CsLiZnF₄ (P4/mmm, No. 123), at 8 GPa
functional: r2SCAN
unit cell dimension a: 3.910 Å
lattice parameter c: 6.389 Å
mass per unit volume: 4.780 g cm⁻³
average distance from each atom to its closest neighbor: 2.092 Å
shortest F nearest-neighbour distance: 1.910 Å
maximum distance from F to its first-shell neighbors: 1.955 Å

Hf₃TiO₈ (P4̄3m, No. 215)
functional: PBE
unit cell dimension a: 5.069 Å
mass per unit volume: 9.067 g cm⁻³
average distance from each atom to its closest neighbor: 2.004 Å

zirconium orthosilicate (F4̄3m, No. 216), at 5 GPa
functional: PBE
unit cell dimension a: 8.172 Å
mass per unit volume: 2.231 g cm⁻³
average distance from each atom to its closest neighbor: 1.665 Å
average nearest-neighbor distance at the 4-coordinate Zr site: 1.926 Å
experimental value: ZrSiO4 (phase not stated) at ambient pressure: density = 4.68 g/cm³

Ga2AlSbAs2 (P3m1), -3% uniaxial strain along [11-20]
functional: PBE
unit cell dimension a: 4.181 Å
lattice parameter c: 10.29 Å
mass per unit volume: 4.764 g cm⁻³
average distance from each atom to its closest neighbor: 2.508 Å
shortest Sb nearest-neighbour distance: 2.606 Å
maximum distance from Sb to its first-shell neighbors: 2.679 Å

Ge5Si3 (Cm), -2% uniaxial strain along [010]
functional: PBE
unit cell dimension a: 14.87 Å
length of lattice vector b: 3.898 Å
lattice parameter c: 6.922 Å
mass per unit volume: 4.184 g cm⁻³
average distance from each atom to its closest neighbor: 2.410 Å
shortest Si nearest-neighbour distance: 2.377 Å

AlGaP₂ (P3m1, No. 156), +2% biaxial strain in the (0001) plane
functional: PBE
unit cell dimension a: 3.959 Å
lattice parameter c: 6.339 Å
mass per unit volume: 3.062 g cm⁻³
average distance from each atom to its closest neighbor: 2.397 Å
shortest Al nearest-neighbour distance: 2.395 Å
maximum distance from Al to its first-shell neighbors: 2.408 Å

MgBiSbSe₄ (C2/m, No. 12), -1% uniaxial strain along [100]
functional: PBE
unit cell dimension a: 13.34 Å
length of lattice vector b: 4.080 Å
lattice parameter c: 15.92 Å
mass per unit volume: 5.660 g cm⁻³
average distance from each atom to its closest neighbor: 2.708 Å
shortest Se nearest-neighbour distance: 2.642 Å

HfZr (P-6m2), at 4.5 GPa
functional: PBEsol
unit cell dimension a: 3.126 Å
lattice parameter c: 5.014 Å
mass per unit volume: 10.56 g cm⁻³
average distance from each atom to its closest neighbor: 3.089 Å
shortest Hf nearest-neighbour distance: 3.089 Å
maximum distance from Hf to its first-shell neighbors: 3.126 Å

hafnium titanate (Pmn2₁, No. 31), at 5 GPa
functional: PBE
unit cell dimension a: 3.102 Å
length of lattice vector b: 9.404 Å
lattice parameter c: 4.694 Å
mass per unit volume: 7.041 g cm⁻³
average distance from each atom to its closest neighbor: 1.989 Å
shortest Hf nearest-neighbour distance: 2.057 Å
experimental value: HfTiO4 (Pbcn) at ambient pressure: density = 7.21 g/cm³

Li₂CdPb (Fm3̄m, No. 225)
functional: PBE
unit cell dimension a: 6.856 Å
mass per unit volume: 6.874 g cm⁻³
average distance from each atom to its closest neighbor: 2.969 Å
experimental value: a = 6.69 Å (diffraction)

layered LiNiO2 (R-3m), +0.8% biaxial strain in the (0001) plane
functional: PBEsol
unit cell dimension a: 2.881 Å
lattice parameter c: 13.91 Å
mass per unit volume: 4.865 g cm⁻³
average distance from each atom to its closest neighbor: 1.991 Å
shortest Ni nearest-neighbour distance: 1.951 Å
maximum distance from Ni to its first-shell neighbors: 1.951 Å
experimental value: unstrained LiNiO2 (layered R-3m): a = 2.878, c = 14.206 Å (powder, hexagonal setting, XRD Rietveld refinement); unstrained LiNiO2 (rhombohedral CsCl2I type, R-3m): density = 4.81 g/cm³

Se (P3121)
functional: PBE+D3(BJ)
unit cell dimension a: 4.059 Å
lattice parameter c: 5.135 Å
mass per unit volume: 5.368 g cm⁻³
average distance from each atom to its closest neighbor: 2.445 Å
shortest Se nearest-neighbour distance: 2.445 Å
maximum distance from Se to its first-shell neighbors: 2.445 Å
experimental value: a = 4.36, c = 4.95 Å (298 K, crystalline), density = 4.79 g/cm³ (hexagonal (metallic))

calcium trisulfide (Pmm2, No. 25), at 1 GPa
functional: PBEsol
remark: doubtful: the k-mesh, or the interpolation on it, may be too coarse
unit cell dimension a: 4.169 Å
length of lattice vector b: 5.107 Å
lattice parameter c: 3.841 Å
mass per unit volume: 2.767 g cm⁻³
average distance from each atom to its closest neighbor: 2.459 Å
shortest Ca nearest-neighbour distance: 2.790 Å

LuTlNi6O8 (Pm-3)
functional: PBE+U
unit cell dimension a: 5.658 Å

NbAl₂ (I4/mmm, No. 139), at 9 GPa
functional: PBEsol
unit cell dimension a: 3.028 Å
lattice parameter c: 9.924 Å
mass per unit volume: 5.359 g cm⁻³
average distance from each atom to its closest neighbor: 2.673 Å
shortest Nb nearest-neighbour distance: 2.740 Å
maximum distance from Nb to its first-shell neighbors: 3.253 Å

Hg2SeTe (P3m1)
functional: PBE
unit cell dimension a: 4.572 Å
lattice parameter c: 7.488 Å
mass per unit volume: 7.447 g cm⁻³
average distance from each atom to its closest neighbor: 2.760 Å

GeSi₃ (R3m, No. 160), -1.2% uniaxial strain along [0001]
functional: PBEsol
unit cell dimension a: 3.889 Å
lattice parameter c: 75.07 Å
mass per unit volume: 3.179 g cm⁻³
average distance from each atom to its closest neighbor: 2.350 Å
shortest Si nearest-neighbour distance: 2.328 Å
maximum distance from Si to its first-shell neighbors: 2.386 Å

Cd₂OTe (P3m1, No. 156), at 4 GPa
functional: PBE
unit cell dimension a: 3.942 Å
lattice parameter c: 7.002 Å
mass per unit volume: 6.492 g cm⁻³
average distance from each atom to its closest neighbor: 2.350 Å
shortest Te nearest-neighbour distance: 2.755 Å
maximum distance from Te to its first-shell neighbors: 2.837 Å

YGaAl₄N₆ (Cm, No. 8), +3% biaxial strain in the (100) plane
functional: PBEsol
unit cell dimension a: 11.55 Å
length of lattice vector b: 3.322 Å
lattice parameter c: 7.836 Å
mass per unit volume: 4.024 g cm⁻³
average distance from each atom to its closest neighbor: 1.931 Å
shortest Ga nearest-neighbour distance: 1.912 Å

MoSTe (R3m)
functional: r2SCAN+D3(BJ)
unit cell dimension a: 3.350 Å
lattice parameter c: 19.50 Å
mass per unit volume: 6.717 g cm⁻³
average distance from each atom to its closest neighbor: 2.519 Å

VCr₂GaO₆ (C2, No. 5)
functional: PBE+U
unit cell dimension a: 9.688 Å
length of lattice vector b: 5.088 Å
lattice parameter c: 8.824 Å
angle between the a and c axes of the conventional cell: 107.9 deg

CoNi4Cu5 (P-6m2), -3% biaxial strain in the (0001) plane
functional: PBEsol
unit cell dimension a: 2.392 Å
lattice parameter c: 20.93 Å
mass per unit volume: 9.792 g cm⁻³
average distance from each atom to its closest neighbor: 2.392 Å
shortest Cu nearest-neighbour distance: 2.392 Å
maximum distance from Cu to its first-shell neighbors: 2.528 Å

Co6VO8 (R-3m)
functional: PBE+U
unit cell dimension a: 6.055 Å
lattice parameter c: 14.74 Å

Mn2HfCrO6 (Pmm2)
functional: PBE+U
unit cell dimension a: 5.504 Å
length of lattice vector b: 5.539 Å
lattice parameter c: 4.282 Å

NbPtSe₄ (P2/m, No. 10), at 2 GPa
functional: PBE+D3(BJ)
unit cell dimension a: 5.502 Å
length of lattice vector b: 3.599 Å
lattice parameter c: 6.194 Å
mass per unit volume: 8.177 g cm⁻³
average distance from each atom to its closest neighbor: 2.546 Å
shortest Nb nearest-neighbour distance: 2.555 Å

zinc-blende ZnS (F-43m)
functional: PBE
unit cell dimension a: 5.445 Å
mass per unit volume: 4.009 g cm⁻³
average distance from each atom to its closest neighbor: 2.358 Å
shortest Zn nearest-neighbour distance: 2.358 Å
maximum distance from Zn to its first-shell neighbors: 2.358 Å
experimental value: a = 5.409 Å (sphalerite (zinc blende)), density = 4.09 g/cm³ (α, cubic, 293 K)

Ga₅P₂As₃ (I4̄m2, No. 119)
functional: LDA
unit cell dimension a: 3.909 Å
lattice parameter c: 27.57 Å
mass per unit volume: 5.008 g cm⁻³
average distance from each atom to its closest neighbor: 2.381 Å
shortest P nearest-neighbour distance: 2.358 Å
maximum distance from P to its first-shell neighbors: 2.358 Å

MgScAlO4 (R3m), +0.8% uniaxial strain along [11-20]
functional: PBEsol
unit cell dimension a: 3.241 Å
lattice parameter c: 24.78 Å
mass per unit volume: 3.522 g cm⁻³
average distance from each atom to its closest neighbor: 1.928 Å
shortest Mg nearest-neighbour distance: 1.952 Å
maximum distance from Mg to its first-shell neighbors: 1.979 Å

ScZnAlC₂ (P4̄m2, No. 115), at 8 GPa
functional: PBEsol
unit cell dimension a: 3.589 Å
lattice parameter c: 4.841 Å
mass per unit volume: 4.295 g cm⁻³
average distance from each atom to its closest neighbor: 2.164 Å
shortest Al nearest-neighbour distance: 2.162 Å
maximum distance from Al to its first-shell neighbors: 2.421 Å

NaV₄O₈ (C2/m, No. 12)
functional: PBE+U
unit cell dimension a: 10.42 Å
length of lattice vector b: 5.931 Å
lattice parameter c: 6.653 Å
angle between the a and c axes of the conventional cell: 119.7 deg

NbSnS₄, two-dimensional crystal
functional: PBEsol
unit cell dimension a: 3.494 Å
length of lattice vector b: 6.404 Å
average distance from each atom to its closest neighbor: 2.483 Å
out-of-plane distance between the outermost atoms: 2.887 Å
shortest S nearest-neighbour distance: 2.457 Å
maximum distance from S to its first-shell neighbors: 2.618 Å

Pb₆SSe₂Te₃ (C2/m, No. 12)
functional: PBEsol
unit cell dimension a: 7.641 Å
length of lattice vector b: 13.23 Å
lattice parameter c: 7.637 Å
mass per unit volume: 8.284 g cm⁻³
average distance from each atom to its closest neighbor: 3.053 Å
angle between the a and c axes of the conventional cell: 109.5 deg